Simulation summary

* rock-salt ScN in Fm-3m, (001) surface, 18.1 Å film: optB88-vdW vacuum work function 3.55 eV
* LiMoC2 in R-3m, (11-20) surface, 9.2 Å film: r2SCAN vacuum work function 4.61 eV
* C54 TiSi2 in Fddd, (100) surface, 3.6 Å film: LDA vacuum work function 4.17 eV; vs observed: TiSi2 (Fddd): work function 3.95 eV
* AlCu, film with its surfaces parallel to the (11-20) planes, ~8 Å thick, outermost Al replaced by Sn: r2SCAN vacuum work function 4.59 eV
* (100) Ag2NiSn surface in Pmn2_1, 6.8 Å thick: PBEsol vacuum work function 4.66 eV
* AuAg in P-6m2, (11-20) surface, 5.8 Å film: PBE vacuum work function 4.56 eV
* (311) elemental rhodium surface in Fm-3m, 3.4 Å thick: PBE vacuum work function 4.41 eV; vs observed: Rh (Fm-3m): work function 4.81 eV (Richardson plot value with fitted A, thermionic emission)
* (100) rutile-type ruthenia surface, 11.2 Å thick: r2SCAN vacuum work function 5.81 eV; vs observed: RuO2 (P42/mnm): work function 5 eV
* (001) B20 manganese silicide surface, 4.5 Å thick: r2SCAN vacuum work function 4.38 eV
* (100) La3Ni2B2N3 surface in I4/mmm, 5.6 Å thick: PBEsol vacuum work function 2.77 eV
* (001) rutile vanadium(IV) oxide surface in P4_2/mnm, 4.3 Å thick: PBE vacuum work function 4.93 eV; vs observed: VO2 (P21/c): work function 4.81 eV
* (100) TiNiSi2 surface in Pmn2_1, 5.7 Å thick: PBEsol vacuum work function 4.48 eV
* (100) Hf3Zr2TiN6 surface in C2/m, 4.7 Å thick: r2SCAN vacuum work function 3.29 eV
* (111) PtCu3 surface in Pm-3m, 4.3 Å thick: WC vacuum work function 5.09 eV
* (110) NiAg surface in Pm-3m, 4.2 Å thick: PBEsol vacuum work function 4.77 eV
* (11-20) Li2CdSnGe2 surface in R3m, 6.7 Å thick: PBEsol vacuum work function 4.22 eV
* Bi2Te3-type indium sesquitelluride in R-3m, two-dimensional structure, 3L: PBE+D4 vacuum work function 5.25 eV
* (010) Zr4CrN5 surface in Immm, 6.8 Å thick: PBEsol vacuum work function 2.71 eV
* (10-10) δ′-niobium(III) nitride surface, 5.1 Å thick: LDA vacuum work function 3.82 eV; vs observed: NbN (phase not stated): work function 3.92 eV
* (010) nickel trialuminide surface in P2_1/m, 4.3 Å thick: PBE vacuum work function 4.14 eV
* orthorhombic tungsten(IV) telluride, two-dimensional structure, 2L: rVV10 vacuum work function 4.53 eV; vs observed: WTe2 (Pmn21): work function 4.9 eV ((001) face, laser ARPES)
* (110) LiPdAgIn surface in F-43m, 4.5 Å thick: PBE vacuum work function 4.08 eV
* (11-20) ordered Hf0.75Ti0.25C surface in R-3m, 4.8 Å thick: PBE vacuum work function 3.62 eV
* MnP-type CrP in Pnma, (010) surface, 6.0 Å film: PBE (remark: doubtful) vacuum work function 4.49 eV
* NbMoS4 in C2/m, two-dimensional structure, 2L: PBE vacuum work function 6.09 eV
* (110) TiNbSi4 surface in F222, 4.2 Å thick: PBE vacuum work function 4.09 eV
* (11-20) TiMoC surface in P3m1, 7.5 Å thick: LDA vacuum work function 3.83 eV
* (110) tetragonal tungsten silicide surface, 9.0 Å thick: LDA vacuum work function 4.57 eV; vs observed: WSi2 (I4/mmm): work function 4.62 eV
* (110) SrAg2 surface in Imma, 10.3 Å thick: RPBE vacuum work function 3.03 eV
* Pt2Mo-type VNi2 in Immm, (001) surface, 11.3 Å film: PBEsol vacuum work function 4.99 eV
* SnCuO2 in P4mm, two-dimensional structure, 1L nanosheet: LDA (remark: doubtful) vacuum work function 5.31 eV
* TaC in F-43m, (110) surface, 17.0 Å film: PBEsol vacuum work function 4.15 eV; vs observed: TaC (Fm-3m): work function 3.93 eV (298 K)